Computed values

BEEF-vdW run on Nb3Ta2Mo2 (R-3m, rhombohedral) finished: computed band gap = 0.00 eV
r²SCAN run on Rb2SrCaAsP (Pmm2, orthorhombic), 1 + 1 superlattice finished: computed band gap = 1.62 eV
HSEsol run on MnCoGe (P6_3/mmc, hexagonal) finished: computed band gap = 0.00 eV
HSE12s run on LaYIr2AlGa2 (Cm, monoclinic), 2 + 2 superlattice finished: computed band gap = 0.00 eV
r²SCAN run on BaLaCuSe3 (P2_1/m, monoclinic) finished: computed band gap = 0.99 eV
HSE06+D3 run on gallium selenide (GaSe), free-standing 2D crystal, two layers, parallel, Se over Se finished: computed band gap = 2.48 eV
HISS run on CuPtAl3 (P2/c, monoclinic), 2 + 2 superlattice finished: computed band gap = 0.00 eV
v2-sregTM run on TaWCo8Cu2 (P-4m2, tetragonal), 1 + 1 superlattice finished: computed band gap = 0.00 eV
B3PW91 run on Y4C2SeS (R3m, rhombohedral), 1 + 1 superlattice finished: computed band gap = 1.44 eV
HSE06 run on V6PdPt (Pm-3, cubic), 1 + 1 superlattice finished: computed band gap = 0.00 eV
HSE06 run on HfPdRuCu (P4/mmm, tetragonal), 1 + 1 superlattice finished: computed band gap = 0.00 eV
r2SCAN+rVV10 run on Ca6SnGeO2 (P4/mmm, tetragonal), 1 + 1 superlattice finished: computed band gap = 0.16 eV
WC run on WNiRh (C2/m, monoclinic), 2 + 2 superlattice finished: computed band gap = 0.00 eV
TASK run on RbKBa2P2 (P-4m2, tetragonal), 1 + 1 superlattice finished: computed band gap = 2.40 eV
DD-RSH-CAM+SOC run on rutile-type zirconia finished: computed band gap = 6.47 eV [expt.: ZrO2 (phase not stated): band gap 5.83 eV]
PBEsol run on TiNi2Pt2 (P2/c, monoclinic), 2 + 2 superlattice finished: computed band gap = 0.00 eV
PBEsol run on SrPtSnSiGe (P4mm, tetragonal), 1 + 1 superlattice finished: computed band gap = 0.00 eV
PBEsol run on Cd2Ti4SiC (P2/m), 1 + 1 superlattice finished: computed band gap = 0.00 eV
HISS run on NdHg (Pm-3m) finished: computed band gap = 0.00 eV
AM05 run on BaSrMg2Si2 (P4mm, tetragonal) finished: computed band gap = 0.00 eV
r2SCAN+D4 run on AlGaSe3 (Pmm2, orthorhombic), 1 + 1 superlattice finished: computed band gap = 1.41 eV
r2SCAN-L run on bcc palladium finished: computed band gap = 0.00 eV [expt.: Pd (phase not stated): band gap 0 eV (a metal, no gap)]
AM05 run on Y2Co3RuSi4 (P-4m2, tetragonal) finished: computed band gap = 0.00 eV
LDA run on KBiSTe (P2_1/m, monoclinic) finished: computed band gap = 1.01 eV
PBEsol+DMFT run on Co3Ni3Pt2 (Pmmn, orthorhombic), 2 + 2 superlattice finished: computed band gap = 0.00 eV
HSE06 run on ScNiGa (Imma) finished: computed band gap = 0.00 eV
HISS run on ordered YSi1.5Ge1.5 (C2/m, monoclinic), 2 + 2 superlattice finished: computed band gap = 0.00 eV
RS-DDH run on Mg2PN3 (Cmc21) finished: computed band gap = 5.75 eV [expt.: band gap 5.3 eV (powder, N K-edge X-ray emission and absorption spectroscopy)]
vdW-DF3-opt1 run on LaAuIn3 (I4mm, tetragonal) finished: computed band gap = 0.00 eV
PBEsol+DMFT run on MnPd4Ni3 (I4/mmm, tetragonal) finished: computed band gap = 0.00 eV
r²SCAN run on HfZrN (P2/m, monoclinic) finished: computed band gap = 0.00 eV
HSE06+D3 run on Po3Bi2, free-standing 2D crystal, two layers, parallel, Po over Po finished: computed band gap = 0.49 eV